Computed values

r2SCAN meta-GGA gives Fe2InSe2 in C2/m a density of 6.03 g/cm³, an energy above competing phases of 186 meV/atom, a cohesive energy of 3.61 eV/atom and a states at Fermi level of 0.17 per eV per atom. optB86b-vdW predicts that Pb3IF5 in Amm2 has a volume of 20.1 Å³/atom. r2SCAN+rVV10 gives monoclinic Ga3AsSe3 in Cm, no. 8 a net moment of 0.00 μB/atom. r2SCAN+rVV10 gives trigonal RbKPtC2 in P3m1, no. 156 a net moment of 0.00 μB/atom. r2SCAN+rVV10 predicts that rhombohedral CsRb3Cl4 in R-3m, no. 166 has a volume of 30.7 Å³/atom. r2SCAN+rVV10 gives hexagonal SrPb2P2 in P63/mmc, no. 194 a density of 5.97 g/cm³, an energy above competing phases of 40 meV/atom and a cohesive energy of 3.64 eV/atom. r2SCAN meta-GGA predicts that CsCrWN4 in R-3m has a volume of 20.7 Å³/atom. r2SCAN+rVV10 predicts that cubic AlF3 has a net moment of 0.00 μB/atom. r2SCAN meta-GGA gives monoclinic CuCl2 in P21/c, no. 14 a density of 3.73 g/cm³, an energy above competing phases of 80 meV/atom and a cohesive energy of 2.84 eV/atom. When CuCl2 (C2/m) is measured, the density is 3.386 g/cm³ (anhydrous) and the cohesive energy is 2.85 eV per atom (heats of formation). r2SCAN+rVV10 predicts that rhombohedral PbHfO3 in R3m, no. 160 has a density of 10.12 g/cm³, an energy above competing phases of 14 meV/atom and a cohesive energy of 6.48 eV/atom. r2SCAN meta-GGA gives CoAl3O6 in R3 a calculated band gap of 2.43 eV. r2SCAN meta-GGA predicts that CsAgCl2 in P3121 has a net moment of 0.00 μB/atom. r2SCAN meta-GGA predicts that CaRhGe in P4/nmm has a volume of 20.2 Å³/atom. r2SCAN meta-GGA predicts that α-Zr(HPO3)2 has a volume of 13.1 Å³/atom. In the lab, Zr(HPO3)2 (P-3m1) shows a volume of 12.89 Å³/atom (diffraction). r2SCAN meta-GGA predicts that B3O4Cl in Cmc21 has a volume of 15.3 Å³/atom. r2SCAN meta-GGA gives trigonal Rb2TiF6 in P-3m1, no. 164 a density of 3.84 g/cm³, an energy above competing phases of -71 meV/atom and a cohesive energy of 4.81 eV/atom. In experiments on Rb2TiF6 (P-3m1), the density is 3.6 g/cm³. r2SCAN meta-GGA predicts that hexagonal YNi2ZnAl6 in P6/mmm, no. 191 has a density of 4.49 g/cm³, an energy above competing phases of 196 meV/atom, a cohesive energy of 4.00 eV/atom and a states at Fermi level of 0.46 per eV per atom. r2SCAN+D4 predicts that Ti3Ir3Bi2Sb in P3m1 has an energy of formation of -0.69 eV/atom. the learned potential PET-MAD, at its own relaxed structure and not DFT's gives K2CuTeO5 in P4/mmm a volume in a learned potential, at its own relaxed structure of 13.32 Å³ per atom, a formation energy in a learned potential, at its own relaxed structures of -1.211 eV per atom and an energy above rivals in a learned potential, at its own relaxed structures of 143 meV per atom. PBEsol against the same mixture gives Mn5Si3-type Zr5Si3 in P63/mcm (compare: mixture) an energy in PBEsol above the mixture of its competing phases of 27 meV per atom. DFT (PBE) gives orthorhombic Li2SnS3 in Cmc21, no. 36 a density of 2.77 g/cm³ and a cohesive energy of 3.51 eV/atom. Measurements on Li2SnS3 (monoclinic, C2/c) find a density of 3.507 g/cm³ (X-ray density). PBE0 predicts that orthorhombic MnAlF5 in Cmcm, no. 63 has a band gap by PBE0 of 6.85 eV. an optimally tuned hybrid (PBE-based, with a spin-orbit correction) gives chalcopyrite CuBSe2 in I-42d a calculated excess of the least direct gap over the band gap, by the optimally tuned hybrid of 0.00 eV. r2SCAN+U gives BaCo2O4 in C2 an energy of formation of -1.71 eV/atom.